formula & space group & case & method & remark & result & experiment \\
\hline
trigonal ZrTe2 (zirconium(IV) telluride) & P-3m1, #164 & isolated sheet, layer count 1 & PBE+D3(BJ) & - & cleavage energy Ecl 0.6 J/m2 & - \\
hexagonal InGaO3 & - & (10-10)-oriented surface, 5.7-Å-thick slab & PBEsol & - & VBM depth below vacuum 6.3 eV & - \\
high quartz (silicon(IV) oxide) & - & - & MACE-MPA-0+D3(BJ) (machine-learned potential) & - & formation energy per atom -3.0 eV per atom & SiO2 (alpha quartz, P3121): formation enthalpy -910.7 kJ/mol, or -3.146 eV/atom (single crystal, 298.15 K) \\
MgO (magnesium monoxide) & - & - & LDA & - & volume per atom 9 Å^3/atom & volume 9.28 Å³/atom (77 K, diffraction) \\
cubic C (carbon) & Fd-3m, #227 & (111)-oriented surface, 4.1 Å layer with hydrogen surface passivation & PBE & - & VBM depth below vacuum 4.2 eV & - \\
orthorhombic ordered Hf0.2Zr0.8N & Immm, #71 & (010)-oriented surface, 6.8-Å-thick slab & vdW-DF & - & WF 2.1 eV & - \\
orthorhombic Ag3Cu3In2 & Pmm2, #25 & Cd_In (site 2 of 2), doped with 25% cadmium & PBEsol & - & a 3.888 Å; b-axis lattice constant 4.036 Å; lattice parameter c 7.954 Å; average distance from the dopant site to its 12 nearest neighbors 2.804 Å; ΔV_atom/V_atom -0.621 % & - \\
GaP (gallium monophosphide) & - & (110)-oriented surface, 3.9-Å-thick slab & PBEsol & - & VBM depth below vacuum 5.6 eV & ionisation energy 6.01 eV ((110) face) \\
monoclinic TaNbO5 & P21/m, #11 & - & PBE & - & formation energy per atom -2.8 eV per atom & - \\
trigonal Be2YNbSi2 & P-3m1, #164 & neutral V_Y, pure-element reservoirs, 24-atom supercell & PBE & - & formation energy E_f 4.8 eV & - \\
orthorhombic CoPd & Pmmm, #47 & (110)-oriented surface, 6.4-Å-thick slab & MEAM (force field) & - & surface energy 1.7 J/m2 & - \\
Ga5AsSb4 & R3m & Te substituting for Sb (site 1 of 4), 25% Te & PBE+rVV10L & - & DOS within ~0.4 eV of EF 0.271 states/eV per atom & - \\
1T-TiSe2 & P-3m1 & - & LDA & - & volume per atom 20 Å^3/atom & volume 21.60 Å³/atom (diffraction) \\
orthorhombic FeTeS & Pmn21, #31 & (100)-oriented surface, 5.4-Å-thick slab & optB86b-vdW & doubtful & computed energy band gap 0.0 eV & - \\
monoclinic ordered Co3NiSi1.5Ge0.5 & Pm, #6 & - & MACE-MPA-0 (machine-learned potential) & - & formation energy per atom -0.4 eV per atom & - \\
ordered Mg0.5Zn0.5O & - & slab model of the (110) surface, roughly 8 Å in thickness, a {100} face of the cubic parent, outermost zinc substituted with tin & LDA & - & computed energy band gap 1.8 eV & - \\
chalcopyrite MgSiN2 & I-42d & Al substituting for Si, 25% Al & r2SCAN & - & net spin magnetic moment per cell 1 μB; largest local magnetic moment (spin contribution) 0.164 μB & - \\
tetragonal Si3CGe2 & I-4m2, #119 & Sb_Ge, doped with 25% antimony & LDA & - & a 3.642 Å; lattice parameter c 15.77 Å; average distance from the dopant site to its 4 nearest neighbors 2.513 Å & - \\
gamma-lithium aluminium oxide & - & (001)-oriented surface, 4.7-Å-thick slab & HSE06@PBE & - & EA 2.3 eV & - \\
L12 TaCo3 & - & (111)-oriented surface, 10.4-Å-thick slab & PBE & doubtful: it includes the strain energy of another functional's geometry & surface energy 2.9 J/m2 & - \\
Si3Ge2C7 & Cm & - & r2SCAN & - & volume per atom 11 Å^3/atom & - \\
In2Ga5As7 & P1 & neutral As vacancy (site 7 of 7), 28-atom cell, from the pure elements & r2SCAN & doubtful: it includes the strain energy of another functional's geometry & formation energy E_f 3.8 eV & - \\
monoclinic ordered Al0.25In0.5Ga0.25As0.75P0.25 & Cm, #8 & - & PBEsol & - & volume per atom 25 Å^3/atom & - \\
ordered Sb2S0.5Se0.5Te2 & - & Sn_Sb (site 4 of 4) in a sheet, 1 out of 8 & PBEsol & doubtful & WF 5.5 eV & - \\
monoclinic Sn4Si4C5Ge3 & Pm, #6 & B_C (next to 2 Si and 2 Sn), 1 out of 10 & LDA & doubtful: it includes the strain energy of another functional's geometry & energy of substitution -1.3 eV & - \\
half-Heusler LiInSn & F-43m & (110) surface, 9.4 Å film & PBE & doubtful & DOS within ~0.2 eV of EF 0.069 states/eV per atom & - \\
Cd8TeSe7 & P3m1 & - & HSE03 & doubtful: it includes the strain energy of another functional's geometry & ΔH_mix relative to CdTe (P63mc) and CdSe (P63mc) 5.969 meV per atom & - \\
tetragonal HfNi2GaAs & I4mm, #107 & - & MACE-MPA-0 (machine-learned potential) & - & single-crystal elastic constant C44 50.41 GPa & - \\
rhombohedral ordered Cd0.5Zn0.5O & R3m, #160 & (11-20)-oriented surface, 5.1-Å-thick slab & MACE-MPA-0+D3(BJ) (machine-learned potential) & - & surface energy 1.0 J/m2 & - \\
rhombohedral ordered MnS0.5Se0.5 & R-3m, #166 & - & PBEsol & - & computed max. energy gap near EF 0.208 eV; computed HOMO-LUMO energy gap ΔEHL 0.208 eV & - \\
tetragonal Sn3PbSe3S & P4/mmm, #123 & - & r2SCAN & - & D_calc 6.371 g/cm^3; ⟨dNN⟩ 3.001 Å; a 6.013 Å; lattice parameter c 6.001 Å; average distance between Se and its 6 nearest neighbours 3.004 Å; average distance between S and its 6 nearest neighbours 3.004 Å & - \\
rock-salt scandium monosulphide & Fm-3m, #225 & (110)-oriented surface, 7.3-Å-thick slab & PET-OMat-S (machine-learned potential) & - & surface energy 1.0 J/m2 & - \\